Relaxed structures from a DFT study of Ru on Si's site in Si2CN4 (Aea2)

They can include metastable forms and reference structures, such as a clean host or a free molecule. Learned potentials proposed many of the starting structures, and made any amorphous part.

A periodic cell (C12N48RuSi23, charge -2), relaxed in r2SCAN with forces of up to 0.12 eV/Å left:
84
Lattice="10.9346 0 0 5.4673 -6.963 -7.2743 5.4673 6.963 -7.2743" pbc="T T T"
C 16.461 0.021 -14.316
N 19.286 -1.165 -11.883
C 13.591 0.038 -11.878
C 19.181 0.038 -11.937
N 13.234 1.189 -11.879
N 19.07 1.241 -11.931
N 13.958 -1.116 -11.805
Si 7.811 -4.266 -9.816
Si 13.184 -4.161 -9.666
Si 16.012 -2.975 -9.682
Si 10.424 -2.794 -9.699
Si 16.923 2.712 -9.686
Si 11.428 2.876 -9.694
Si 14.211 4.096 -9.708
Si 8.658 4.138 -9.602
N 10.732 -1.149 -9.468
C 16.481 -0.128 -9.463
C 10.901 0.043 -9.486
N 16.371 -1.324 -9.447
N 16.589 1.079 -9.42
N 11.062 1.238 -9.448
N 17.192 -4.096 -9.304
N 8.925 -3.224 -8.982
N 15.705 3.676 -8.956
N 11.676 -3.721 -8.931
N 7.494 3.076 -8.911
N 12.945 3.216 -8.942
N 10.204 3.8 -8.904
N 14.49 -3.34 -8.842
N 16.496 -5.948 -7.568
N 13.406 -1.114 -7.549
Ru 16.437 -3.982 -7.415
Si 11.484 -4.097 -7.259
Si 8.655 -2.89 -7.306
Si 14.145 -2.636 -7.259
C 13.473 0.065 -7.284
Si 13.137 2.872 -7.268
Si 15.942 4.119 -7.288
C 5.549 6.826 -7.311
Si 7.681 2.768 -7.224
Si 10.385 4.166 -7.241
N 8.442 -1.199 -7.145
C 8.289 -0.013 -7.052
N 11.24 -5.761 -7.028
N 13.525 1.241 -7.006
N 5.59 5.622 -6.962
N 10.768 5.8 -7.001
N 8.174 1.186 -6.905
N 14.383 3.833 -6.571
N 7.414 -3.727 -6.544
N 12.961 -3.651 -6.48
N 10.194 -3.233 -6.526
N 6.148 3.047 -6.503
N 11.617 3.203 -6.52
N 8.862 3.823 -6.505
N 15.562 -2.491 -6.345
Si 7.526 -4.101 -4.917
Si 14.246 4.177 -4.9
Si 13.143 -4.094 -4.831
Si 10.361 -2.887 -4.848
Si 6.042 2.846 -4.811
Si 11.507 2.791 -4.84
Si 8.773 4.202 -4.824
Si 4.854 -2.591 -4.696
C 10.948 -0.057 -4.659
N 11.149 1.131 -4.689
N 10.751 -1.251 -4.591
N 5.722 1.234 -4.458
C 5.45 0.084 -4.248
N 13.089 3.119 -4.219
N 11.592 -3.864 -4.092
N 6.075 -3.666 -4.074
N 8.846 -3.245 -4.104
N 7.552 3.25 -4.054
N 4.817 3.833 -4.11
N 10.274 3.765 -4.121
N 3.343 -3.107 -4.004
N 5.191 -1.068 -3.974
N 2.997 1.122 -2.4
N 8.49 -1.209 -2.16
C 2.851 -0.057 -2.191
C 8.23 -0.033 -2.212
N 7.948 1.139 -2.226
N 2.732 -1.239 -1.945

A periodic cell (C12N48RuSi23, charge -2), relaxed in r2SCAN with forces of up to 0.25 eV/Å left:
84
Lattice="10.9346 0 0 5.4673 -6.963 -7.2743 5.4673 6.963 -7.2743" pbc="T T T"
C 16.41 0.006 -14.328
C 21.47 0.138 -14.151
N 13.84 -1.21 -11.876
C 13.644 -0.017 -11.885
N 19.399 -1.167 -11.842
C 19.079 -0.005 -11.808
N 13.438 1.166 -11.822
N 18.703 1.136 -11.672
Si 13.187 -4.156 -9.717
Si 7.711 -4.122 -9.697
Si 10.473 -2.819 -9.72
Si 15.943 -2.847 -9.665
Si 11.519 2.829 -9.712
Si 16.944 2.849 -9.702
Si 8.778 4.127 -9.715
Si 14.228 4.12 -9.729
N 10.896 -1.199 -9.466
N 16.229 -1.164 -9.471
C 11.001 0.001 -9.497
C 16.378 0.031 -9.471
N 11.108 1.202 -9.462
N 16.505 1.236 -9.415
N 11.671 -3.804 -8.966
N 17.16 -3.798 -9.013
N 8.962 -3.156 -8.991
N 14.387 -3.187 -8.972
N 7.544 3.184 -8.96
N 15.75 3.851 -8.965
N 13.036 3.142 -8.948
N 10.293 3.78 -8.948
Si 11.49 -4.133 -7.282
Si 14.262 -2.882 -7.274
Si 8.752 -2.831 -7.31
Si 7.695 2.844 -7.285
Si 13.216 2.813 -7.268
Si 10.464 4.132 -7.276
Si 15.937 4.312 -7.295
Ru 5.883 -4.824 -7.207
N 8.42 -1.171 -7.078
N 13.81 -1.227 -7.051
C 8.211 0.014 -7.069
N 5.452 5.916 -7.132
N 11.038 -5.755 -7.036
C 13.709 -0.025 -7.047
N 8.003 1.205 -7.003
N 13.6 1.183 -6.988
N 10.838 5.766 -7.015
N 7.626 -3.843 -6.588
N 10.306 -3.118 -6.555
N 13 -3.828 -6.523
N 15.739 -3.194 -6.532
N 11.685 3.169 -6.525
N 6.197 3.262 -6.549
N 8.948 3.774 -6.532
N 14.41 3.842 -6.55
N 15.291 -5.912 -6.405
Si 7.662 -4.159 -4.937
Si 4.964 -2.859 -4.897
Si 10.413 -2.808 -4.868
Si 6.042 2.829 -4.893
Si 8.787 4.141 -4.852
Si 14.27 4.167 -4.867
Si 13.149 -4.187 -4.843
Si 11.533 2.838 -4.835
C 5.446 0.001 -4.668
N 5.642 1.197 -4.677
N 5.233 -1.183 -4.602
N 10.698 -1.159 -4.584
C 10.938 0.021 -4.611
N 11.166 1.205 -4.582
N 6.212 -3.727 -4.086
N 11.649 -3.726 -4.1
N 3.463 -3.255 -4.094
N 8.915 -3.227 -4.123
N 7.566 3.148 -4.127
N 13.071 3.171 -4.13
N 4.849 3.799 -4.12
N 10.306 3.812 -4.109
N 2.963 -1.196 -2.214
N 8.297 -1.229 -2.222
C 2.796 0.001 -2.205
C 8.188 -0.029 -2.234
N 8.05 1.167 -2.202
N 2.637 1.195 -2.139

A periodic cell (C12N48RuSi23, charge -1, atomic moments summing to 0.9 μB), relaxed in r2SCAN with forces of up to 0.21 eV/Å left:
84
Lattice="10.9346 0 0 5.4673 -6.963 -7.2743 5.4673 6.963 -7.2743" pbc="T T T"
C 16.425 0.014 -14.321
N 19.301 -1.205 -11.913
C 13.652 0.029 -11.884
C 19.167 -0.005 -11.894
N 13.478 1.221 -11.889
N 13.817 -1.166 -11.815
N 19.021 1.189 -11.806
Si 13.156 -4.175 -9.72
Si 7.705 -4.113 -9.693
Si 10.454 -2.809 -9.722
Si 15.877 -2.814 -9.691
Si 11.491 2.834 -9.711
Si 16.988 2.804 -9.706
Si 14.246 4.118 -9.684
Si 8.764 4.171 -9.688
N 10.847 -1.184 -9.474
C 10.974 0.013 -9.491
N 16.075 -1.156 -9.391
C 16.401 0.001 -9.447
N 11.099 1.212 -9.448
N 16.719 1.164 -9.442
N 11.654 -3.784 -8.958
N 17.141 -3.721 -9.048
N 8.951 -3.16 -8.973
N 14.374 -3.246 -8.955
N 7.547 3.212 -8.942
N 13.004 3.165 -8.948
N 15.747 3.716 -8.941
N 10.281 3.801 -8.943
N 15.573 -6.022 -7.344
Ru 5.869 -4.482 -7.255
Si 11.486 -4.133 -7.276
Si 8.779 -2.8 -7.293
Si 14.2 -2.84 -7.287
Si 7.73 2.831 -7.275
Si 13.146 2.789 -7.272
Si 15.918 4.061 -7.264
Si 10.439 4.16 -7.266
N 13.639 -1.243 -7.114
N 8.453 -1.148 -7.094
C 8.334 0.046 -7.088
C 13.585 -0.041 -7.092
C 15.944 6.769 -7.15
N 11.043 -5.747 -7.017
N 8.242 1.25 -7.023
N 13.512 1.162 -7.016
N 10.87 5.774 -7.018
N 5.424 5.639 -6.901
N 13.007 -3.837 -6.526
N 7.608 -3.724 -6.528
N 10.315 -3.117 -6.533
N 15.685 -3.045 -6.491
N 6.193 3.069 -6.536
N 11.638 3.167 -6.517
N 14.388 3.726 -6.537
N 8.904 3.86 -6.532
Si 7.693 -4.09 -4.893
Si 6.042 2.807 -4.85
Si 14.244 4.132 -4.874
Si 13.178 -4.151 -4.847
Si 4.953 -2.783 -4.838
Si 10.437 -2.804 -4.845
Si 11.495 2.838 -4.825
Si 8.758 4.191 -4.849
C 10.951 0.019 -4.58
N 10.814 -1.179 -4.547
C 5.478 0.014 -4.517
N 5.622 1.21 -4.518
N 11.083 1.218 -4.55
N 5.322 -1.178 -4.438
N 6.178 -3.762 -4.108
N 11.656 -3.786 -4.106
N 3.437 -3.163 -4.08
N 8.929 -3.176 -4.084
N 13.048 3.146 -4.122
N 7.556 3.184 -4.118
N 4.832 3.805 -4.126
N 10.281 3.846 -4.119
N 7.94 1.129 -2.28
N 2.942 -1.16 -2.152
C 8.207 -0.041 -2.206
N 8.454 -1.217 -2.087
C 2.748 0.029 -2.129
N 2.545 1.216 -2.037

A periodic cell (C24N96RuSi47, charge -2), relaxed in r2SCAN with forces of up to 0.14 eV/Å left:
168
Lattice="0 -13.9259 0 0 0 -14.5487 10.9346 -6.963 -7.2743" pbc="T T T"
N 10.788 -8.25 -21.587
N 10.24 -17.218 -21.08
Si 10.43 -16.869 -19.461
Si 7.657 -18.128 -19.409
Si 8.767 -9.84 -19.416
N 8.427 -8.203 -19.181
C 8.169 -7.024 -19.176
N 10.73 -15.2 -19.143
N 7.87 -5.857 -19.104
N 8.902 -17.209 -18.653
N 10.272 -10.219 -18.658
N 7.53 -10.767 -18.639
Si 8.743 -16.783 -17.008
Si 7.689 -11.118 -16.964
Si 4.951 -9.755 -16.958
Si 10.431 -9.803 -16.999
Si 5.959 -4.094 -16.982
N 8.368 -15.142 -16.777
C 8.203 -13.948 -16.764
N 10.793 -8.17 -16.776
N 8.031 -12.753 -16.692
N 5.308 -8.109 -16.709
C 5.414 -6.908 -16.728
N 5.513 -5.703 -16.688
N 7.491 -17.708 -16.245
N 10.247 -17.129 -16.227
N 6.193 -10.705 -16.214
N 3.476 -10.186 -16.208
N 8.924 -10.158 -16.226
N 4.779 -3.057 -16.239
Ru 0.578 -11.606 -14.745
Si 7.635 -18.057 -14.575
Si 10.389 -16.745 -14.562
Si 8.762 -9.769 -14.558
Si 2.23 -4.143 -14.57
Si 4.916 -16.678 -14.547
Si 6.021 -11.046 -14.532
Si 3.266 -9.817 -14.524
C 2.797 -6.957 -14.397
N 2.724 -5.747 -14.398
N 10.712 -15.095 -14.332
C 5.45 -13.864 -14.285
C 10.909 -13.907 -14.316
N 5.639 -12.674 -14.268
N 2.895 -8.155 -14.347
N 8.38 -8.141 -14.318
C 8.172 -6.953 -14.339
N 7.956 -5.768 -14.302
N 5.264 -15.054 -14.243
N 6.133 -17.663 -13.816
N 8.868 -17.115 -13.836
N 2.202 -10.848 -13.756
N 7.556 -10.735 -13.796
N 10.275 -10.099 -13.796
N 4.847 -10.038 -13.796
N 0.698 -3.902 -13.81
N 3.408 -3.137 -13.799
C 0.051 -0.211 -13.731
N 0.238 -13.073 -13.205
Si 8.682 -16.712 -12.176
Si 2.233 -11.151 -12.119
Si 7.697 -11.08 -12.114
Si 4.945 -9.752 -12.106
Si 10.422 -9.727 -12.118
Si 0.555 -4.245 -12.131
Si 5.972 -4.115 -12.143
Si 3.238 -2.796 -12.12
N 8.17 -15.103 -12.031
C 10.895 -20.813 -11.878
C 8.136 -13.902 -11.945
N 10.792 -8.093 -11.874
C 0.003 -7.055 -11.874
C 5.453 -6.935 -11.872
N 5.568 -5.735 -11.904
N 2.823 -15.123 -11.809
C 2.76 -13.915 -11.755
N 8.087 -12.701 -11.817
N 5.338 -8.131 -11.776
N 0.202 -5.857 -11.801
N 2.726 -12.719 -11.614
N 7.495 -17.707 -11.399
N 10.207 -16.967 -11.439
N 6.18 -10.722 -11.371
N 8.91 -10.102 -11.369
N 2.063 -3.829 -11.378
N 4.77 -3.142 -11.385
N 0.737 -10.757 -11.339
N 3.447 -10.125 -11.35
Si 7.652 -18.073 -9.719
Si 4.928 -16.731 -9.708
Si 10.306 -16.566 -9.744
Si 0.557 -11.121 -9.693
Si 6.012 -11.1 -9.702
Si 3.279 -9.789 -9.687
Si 8.744 -9.791 -9.677
Si 2.213 -4.159 -9.698
N 10.227 -14.858 -9.626
C 0.029 -13.938 -9.472
C 5.465 -13.918 -9.467
C 10.773 -13.789 -9.537
N 5.631 -12.726 -9.456
C 8.17 -6.982 -9.469
N 7.979 -5.793 -9.486
N 5.298 -15.111 -9.415
N 0.195 -12.749 -9.358
N 2.914 -8.16 -9.384
N 8.345 -8.174 -9.402
C 2.756 -6.967 -9.422
N 2.604 -5.771 -9.387
N 6.127 -17.724 -8.972
N 8.854 -17.126 -8.973
N 3.413 -3.163 -8.959
N 7.526 -10.774 -8.947
N 2.059 -10.743 -8.917
N 10.246 -10.176 -8.946
N 4.799 -10.139 -8.933
N 0.703 -3.795 -8.941
Si 8.783 -16.844 -7.266
Si 7.674 -11.187 -7.277
Si 4.96 -9.787 -7.26
Si 10.425 -9.832 -7.257
Si 0.545 -4.131 -7.26
Si 5.98 -4.148 -7.291
Si 3.264 -2.797 -7.285
Si 2.201 -11.079 -7.242
C 8.152 -14.024 -7.05
N 5.521 -5.762 -7.058
N 8.314 -15.214 -6.997
N 2.886 -15.097 -7.03
C 2.724 -13.902 -7.023
N 7.967 -12.826 -7.046
N 2.559 -12.71 -6.953
N 5.35 -8.166 -6.98
C 5.441 -6.964 -7.049
N 0.163 -5.752 -6.968
N 7.494 -17.787 -6.54
N 6.167 -10.77 -6.516
N 0.687 -10.702 -6.505
N 8.907 -10.259 -6.521
N 3.439 -10.121 -6.511
N 2.061 -3.769 -6.518
N 4.779 -3.151 -6.538
Si 4.951 -16.707 -4.867
Si 6.006 -11.084 -4.833
Si 0.512 -11.025 -4.812
Si 3.273 -9.765 -4.832
Si 2.228 -4.098 -4.835
N 5.36 -15.088 -4.624
C 5.468 -13.889 -4.608
N 0.052 -12.648 -4.559
N 2.873 -8.127 -4.58
C 2.754 -6.925 -4.602
N 2.635 -5.722 -4.572
N 5.572 -12.69 -4.527
N 6.142 -17.692 -4.112
N 2.081 -10.777 -4.118
N 4.808 -10.083 -4.098
N 0.708 -3.736 -4.1
N 3.423 -3.079 -4.105
Si 2.097 -10.963 -2.369
Si 0.574 -4.1 -2.42
Si 3.259 -2.666 -2.429
N 2.901 -14.937 -2.196
C 2.505 -13.798 -2.07
N 0.374 -5.747 -2.135
N 2.085 -12.661 -1.908
N 0.707 -10.288 -1.805
N 2.065 -3.654 -1.673

A periodic cell (C24N96RuSi47), relaxed in r2SCAN with forces of up to 0.14 eV/Å left:
168
Lattice="0 -13.9259 0 0 0 -14.5487 10.9346 -6.963 -7.2743" pbc="T T T"
N 10.452 -19.91 -21.482
C 10.725 -7.172 -21.516
N 10.175 -16.88 -21.032
Si 7.659 -18.078 -19.385
Si 8.755 -9.786 -19.408
Si 10.386 -16.696 -19.34
N 8.389 -8.154 -19.185
C 8.197 -6.964 -19.163
N 8.002 -5.778 -19.083
C 10.93 -13.919 -19
N 10.754 -15.108 -18.926
N 7.533 -10.745 -18.654
N 10.272 -10.135 -18.662
N 8.868 -17.108 -18.628
Si 8.718 -16.748 -16.956
Si 7.688 -11.107 -16.977
Si 4.959 -9.778 -16.985
Si 10.421 -9.779 -16.982
Si 5.989 -4.141 -16.968
N 8.336 -15.125 -16.68
C 8.195 -13.929 -16.724
N 8.052 -12.732 -16.706
N 5.311 -8.152 -16.705
N 10.788 -8.155 -16.717
C 5.459 -6.956 -16.734
N 5.603 -5.76 -16.7
N 7.503 -17.72 -16.218
N 10.242 -17.105 -16.225
N 6.176 -10.741 -16.232
N 3.458 -10.172 -16.245
N 8.907 -10.139 -16.232
N 4.781 -3.162 -16.219
Si 10.399 -16.741 -14.551
Si 6.01 -11.096 -14.555
Si 3.262 -9.821 -14.572
Si 8.745 -9.777 -14.555
Si 2.243 -4.197 -14.551
Si 7.66 -18.071 -14.546
Si 4.931 -16.732 -14.541
Ru 0.333 -11.292 -14.534
C 2.779 -6.999 -14.357
N 5.3 -15.107 -14.271
N 10.773 -15.115 -14.289
C 5.464 -13.914 -14.31
N 5.627 -12.719 -14.288
N 2.827 -8.202 -14.333
N 8.364 -8.154 -14.288
C 8.2 -6.961 -14.311
N 2.738 -5.792 -14.326
N 8.035 -5.767 -14.272
N 0.012 -1.39 -14.193
N 6.148 -17.705 -13.798
N 8.88 -17.098 -13.81
N 2.107 -10.82 -13.802
N 7.527 -10.743 -13.805
N 4.793 -10.122 -13.812
N 10.258 -10.131 -13.8
N 0.703 -3.955 -13.799
N 3.412 -3.17 -13.796
Si 8.72 -16.735 -12.137
Si 2.197 -11.112 -12.123
Si 7.676 -11.096 -12.127
Si 4.931 -9.777 -12.132
Si 10.412 -9.771 -12.124
Si 0.555 -4.176 -12.099
Si 5.995 -4.141 -12.124
Si 3.269 -2.813 -12.12
C 10.932 -20.876 -11.88
N 8.325 -15.115 -11.872
C 8.187 -13.918 -11.894
N 8.046 -12.721 -11.856
N 5.297 -8.15 -11.858
C 5.456 -6.956 -11.888
N 5.614 -5.762 -11.857
N 2.89 -15.123 -11.834
C 2.716 -13.93 -11.849
N 2.535 -12.74 -11.796
N 10.781 -8.147 -11.85
N 0.169 -5.766 -11.715
N 7.513 -17.711 -11.378
N 10.242 -17.075 -11.4
N 0.673 -10.746 -11.385
N 6.157 -10.74 -11.384
N 3.423 -10.146 -11.372
N 8.896 -10.13 -11.373
N 2.066 -3.794 -11.369
N 4.785 -3.169 -11.372
Si 7.657 -18.097 -9.707
Si 4.941 -16.739 -9.697
Si 10.37 -16.728 -9.719
Si 0.527 -11.105 -9.704
Si 6.001 -11.104 -9.71
Si 3.267 -9.781 -9.701
Si 8.753 -9.796 -9.69
Si 2.218 -4.144 -9.692
C 0.006 -13.923 -9.469
C 5.473 -13.922 -9.466
C 10.903 -13.924 -9.465
C 2.75 -6.96 -9.451
C 8.211 -6.989 -9.454
N 7.985 -5.808 -9.486
N 5.316 -15.116 -9.435
N 10.614 -15.091 -9.418
N 0.157 -12.728 -9.433
N 5.631 -12.727 -9.435
N 2.904 -8.154 -9.427
N 8.438 -8.171 -9.363
N 2.598 -5.764 -9.413
N 2.042 -10.742 -8.954
N 7.514 -10.747 -8.957
N 4.784 -10.14 -8.956
N 0.7 -3.783 -8.951
N 6.154 -17.714 -8.945
N 8.893 -17.169 -8.936
N 10.258 -10.21 -8.946
N 3.427 -3.166 -8.947
Si 8.655 -16.708 -7.289
Si 2.199 -11.099 -7.278
Si 7.664 -11.108 -7.283
Si 10.437 -9.936 -7.265
Si 4.94 -9.781 -7.283
Si 0.537 -4.14 -7.276
Si 5.988 -4.149 -7.268
Si 3.269 -2.809 -7.273
N 8.091 -15.128 -7.145
C 8.081 -13.924 -7.102
N 2.89 -15.112 -7.005
C 2.734 -13.917 -7.039
N 2.577 -12.723 -7.011
N 8.052 -12.724 -7.005
N 5.317 -8.16 -7.01
C 0 -6.958 -7.043
C 5.457 -6.963 -7.039
N 0.161 -5.764 -7.01
N 5.594 -5.767 -7.005
N 7.506 -17.737 -6.516
N 0.685 -10.742 -6.528
N 6.159 -10.745 -6.53
N 8.904 -10.176 -6.53
N 3.426 -10.133 -6.538
N 2.054 -3.783 -6.53
N 4.781 -3.167 -6.521
Si 6.014 -11.1 -4.853
Si 3.28 -9.777 -4.863
Si 2.213 -4.141 -4.856
Si 4.937 -16.736 -4.846
Si 0.534 -11.096 -4.85
N 5.313 -15.111 -4.578
C 5.472 -13.917 -4.609
N 0.145 -12.717 -4.574
N 5.629 -12.722 -4.577
N 2.886 -8.158 -4.583
C 2.74 -6.961 -4.617
N 2.59 -5.766 -4.588
N 6.145 -17.706 -4.093
N 2.077 -10.773 -4.13
N 4.801 -10.122 -4.116
N 0.699 -3.781 -4.107
N 3.421 -3.168 -4.099
Si 2.225 -11.103 -2.445
Si 0.564 -4.163 -2.438
Si 3.269 -2.812 -2.422
N 2.897 -15.111 -2.171
C 2.691 -13.926 -2.166
N 0.243 -5.79 -2.174
N 2.466 -12.741 -2.093
N 0.724 -10.657 -1.769
N 2.061 -3.785 -1.669

A periodic cell (C24N96RuSi47, charge +2), relaxed in r2SCAN with forces of up to 0.15 eV/Å left:
168
Lattice="0 -13.9259 0 0 0 -14.5487 10.9346 -6.963 -7.2743" pbc="T T T"
N 10.81 -8.283 -21.557
N 10.194 -16.947 -21.037
Si 7.66 -18.07 -19.392
Si 8.726 -9.786 -19.393
Si 10.383 -16.705 -19.315
N 8.36 -8.153 -19.187
C 8.211 -6.957 -19.185
N 10.807 -15.113 -19.055
N 8.081 -5.758 -19.139
N 7.508 -10.752 -18.656
N 10.252 -10.129 -18.66
N 8.867 -17.09 -18.635
Si 8.711 -16.74 -16.953
Si 7.671 -11.11 -16.979
Si 4.957 -9.769 -16.998
Si 10.402 -9.784 -16.974
Si 5.994 -4.147 -16.975
N 8.342 -15.12 -16.683
C 8.19 -13.925 -16.722
N 8.04 -12.731 -16.704
N 5.294 -8.153 -16.688
N 10.777 -8.162 -16.716
C 5.454 -6.958 -16.727
C 10.931 -6.969 -16.743
N 5.605 -5.765 -16.698
N 7.505 -17.724 -16.224
N 10.242 -17.097 -16.236
N 6.151 -10.749 -16.238
N 3.432 -10.155 -16.247
N 8.885 -10.138 -16.232
N 4.779 -3.167 -16.229
Si 4.941 -16.739 -14.552
Si 10.402 -16.736 -14.557
Si 6.011 -11.117 -14.564
Si 8.734 -9.777 -14.555
Si 3.317 -9.729 -14.594
Si 7.664 -18.079 -14.55
Ru 0.427 -11.233 -14.537
Si 2.224 -4.142 -14.548
N 5.3 -15.115 -14.282
N 10.788 -15.121 -14.281
C 5.46 -13.922 -14.313
N 5.609 -12.726 -14.282
N 2.881 -8.151 -14.3
N 8.357 -8.158 -14.276
C 2.752 -6.951 -14.328
C 8.201 -6.964 -14.306
N 2.618 -5.761 -14.296
N 8.044 -5.769 -14.271
N 6.147 -17.715 -13.805
N 8.88 -17.093 -13.82
N 2.067 -10.691 -13.8
N 7.513 -10.747 -13.808
N 4.778 -10.151 -13.808
N 10.249 -10.142 -13.81
N 0.697 -3.854 -13.79
N 3.418 -3.16 -13.803
Si 8.719 -16.736 -12.152
Si 2.211 -11.117 -12.092
Si 7.672 -11.106 -12.133
Si 4.94 -9.778 -12.126
Si 10.404 -9.784 -12.139
Si 0.545 -4.142 -12.097
Si 5.999 -4.144 -12.132
Si 3.279 -2.828 -12.121
N 2.535 -12.748 -11.98
N 2.894 -15.126 -11.862
C 2.725 -13.941 -11.934
C 8.205 -13.922 -11.878
N 8.048 -12.728 -11.853
N 5.291 -8.153 -11.877
N 10.792 -8.164 -11.852
C 5.453 -6.958 -11.901
N 5.609 -5.765 -11.866
N 8.369 -15.117 -11.831
C 0.011 -6.95 -11.823
N 0.157 -5.761 -11.808
N 7.516 -17.708 -11.386
N 10.247 -17.097 -11.404
N 0.669 -10.773 -11.398
N 6.151 -10.753 -11.388
N 3.418 -10.145 -11.379
N 8.887 -10.131 -11.381
N 2.058 -3.782 -11.371
N 4.789 -3.172 -11.377
Si 10.358 -16.713 -9.752
Si 7.65 -18.092 -9.72
Si 4.941 -16.73 -9.702
Si 0.517 -11.118 -9.692
Si 5.987 -11.097 -9.71
Si 3.257 -9.767 -9.697
Si 8.738 -9.783 -9.708
Si 2.212 -4.137 -9.691
C 5.471 -13.913 -9.468
C 2.731 -6.954 -9.465
C 8.227 -6.973 -9.461
N 7.974 -5.797 -9.475
N 5.314 -15.107 -9.443
N 10.788 -15.143 -9.378
N 0.152 -12.737 -9.446
N 5.629 -12.719 -9.432
N 2.872 -8.151 -9.445
N 8.499 -8.146 -9.374
N 2.587 -5.76 -9.431
N 8.906 -17.152 -8.954
N 2.038 -10.749 -8.969
N 7.499 -10.715 -8.96
N 10.24 -10.224 -8.952
N 4.772 -10.128 -8.962
N 0.688 -3.787 -8.959
N 3.427 -3.161 -8.956
N 6.164 -17.693 -8.947
N 10.523 -19.824 -7.298
Si 8.654 -16.696 -7.312
Si 2.198 -11.109 -7.288
Si 7.633 -11.083 -7.291
Si 10.385 -9.945 -7.279
Si 4.919 -9.766 -7.286
Si 0.536 -4.147 -7.282
Si 5.992 -4.143 -7.275
Si 3.268 -2.807 -7.28
N 8.236 -15.099 -7.113
C 8.13 -13.898 -7.101
C 10.707 -7.11 -7.149
N 2.895 -15.113 -7
C 2.74 -13.919 -7.037
N 2.585 -12.724 -7.011
N 8.021 -12.706 -7.04
N 5.307 -8.149 -7.016
C 0.009 -6.963 -7.039
C 5.466 -6.956 -7.043
N 0.165 -5.769 -7.008
N 5.631 -5.763 -7.008
N 7.52 -17.71 -6.525
N 0.679 -10.759 -6.538
N 6.137 -10.734 -6.534
N 8.88 -10.169 -6.521
N 3.403 -10.121 -6.543
N 2.054 -3.784 -6.536
N 4.786 -3.164 -6.53
Si 4.938 -16.738 -4.855
Si 0.528 -11.126 -4.869
Si 5.991 -11.107 -4.861
Si 3.264 -9.766 -4.87
Si 2.208 -4.146 -4.866
N 5.316 -15.119 -4.569
C 5.466 -13.924 -4.61
N 5.613 -12.727 -4.586
N 2.855 -8.162 -4.562
C 2.72 -6.964 -4.607
N 2.578 -5.768 -4.578
C 0.002 -0.006 -4.597
N 0.15 -12.735 -4.539
N 6.146 -17.719 -4.103
N 2.061 -10.776 -4.124
N 4.777 -10.129 -4.116
N 0.689 -3.791 -4.112
N 3.421 -3.176 -4.107
Si 2.274 -11.146 -2.473
Si 0.557 -4.161 -2.45
Si 3.273 -2.833 -2.437
N 2.884 -15.124 -2.168
C 0.049 -6.987 -2.176
N 0.242 -5.804 -2.168
C 2.688 -13.943 -2.143
N 2.464 -12.753 -2.031
N 0.721 -10.71 -1.747
N 2.048 -3.78 -1.671
